With CHGNet 0.3.0 (machine-learned potential), we obtain for zinc-blende AlAs (-2.4% uniaxial strain along [001]) a mean atomic volume of 23 Å³ per atom. In experiments on unstrained AlAs (F-43m), the volume is 22.67 Å³/atom (diffraction). Calculations on Sn4C9Si3 in P3m1, no. 156 with revTPSS yield a DOS near EF (about ±0.4 eV) of 0.170 states/eV per atom. With DFT-PBEsol, we obtain for PbSiGe2 in P3m1 (+2% biaxial strain in the (0001) plane) an εzz (z normal to the (0001) plane) of -0.961 %. With mBJ, we obtain for Hf2SnGeO8 in Cmmm, no. 65 an electron effective mass of 0.41 m_0. Calculations on Mo4SSe7 in P3m1, no. 156 (+0.5% biaxial strain in the (0001) plane) with DFT (LDA) (remark: doubtful) yield an electron effective mass of 0.61 m_0. Calculations on WTiO4 in I-4m2, no. 119 (at 10 GPa) with DFT-PBEsol yield a DOS near EF (about ±0.2 eV) of 0.261 states/eV per atom. With PET-OMat-S (machine-learned potential), we obtain for Co2RuPtSi8 in Pmm2, no. 25 an E_f of -0.4 eV atom⁻¹. With DFT-PBE, we obtain for Cr3FeSi4 in R3, no. 146 (+3.6% biaxial strain in the (0001) plane, other dimensions held) a calculated band gap Eg of 0.0 eV. With GW (G0W0@PBE), we obtain for ZrNF in F-43m (-0.5% uniaxial strain along [001]) a calculated Eg (direct) of 4.959 eV. With optB86b-vdW, we obtain for V2Te3 in R-3, no. 148 (+1% biaxial strain in the (0001) plane) a DOS near EF (about ±0.2 eV) of 1.024 states/eV per atom, a near-EF spin polarization of 88.13 % and a max. atomic spin moment ms of 2.051 Bohr magnetons. Calculations on a sheet of BaSiCS with rev-vdW-DF2 yield a DOS near EF (about ±0.2 eV) of 0.250 states/eV per atom. Calculations on ScGaAl2O6 in R3, no. 146 (R3 order with 50% unlike pairs) with SevenNet-l3i5 (machine-learned potential) yield an E_f of -2.8 eV atom⁻¹. Calculations on 4H-SiC (started as P63mc (form 2)) with PET-OMAD-S (machine-learned potential) yield a relative energy E_rel (reference: P3m1 structure) of 0.82 meV/atom. With DFT-PBE, we obtain for α-BaSnP2O8 an a-axis lattice constant of 8.366 angstrom, a b lattice parameter of 5.304 angstrom, a unit-cell parameter c of 7.994 angstrom, a mass per unit volume of 4.185 g/cm³, a ⟨dNN⟩ of 1.691 angstrom and a conventional-cell β of 93.94 deg. In experiments on it, a = 8.214, b = 5.246, c = 7.894 Å (single crystal, single-crystal X-ray diffraction, on the paper's own axes) and the density is 4.369 g/cm³ (single crystal, 298 K, X-ray density, single-crystal X-ray diffraction). Calculations on InGaZnO4 in R3m, no. 160 with DFT-PBE yield a mean atomic volume of 12 Å³ per atom. With r²SCANh, we obtain for TiO2 in P3221 a calculated Eg (direct) of 4.823 eV. As measured, TiO2 (anatase, I41/amd) has a smallest direct gap of 3.5 eV.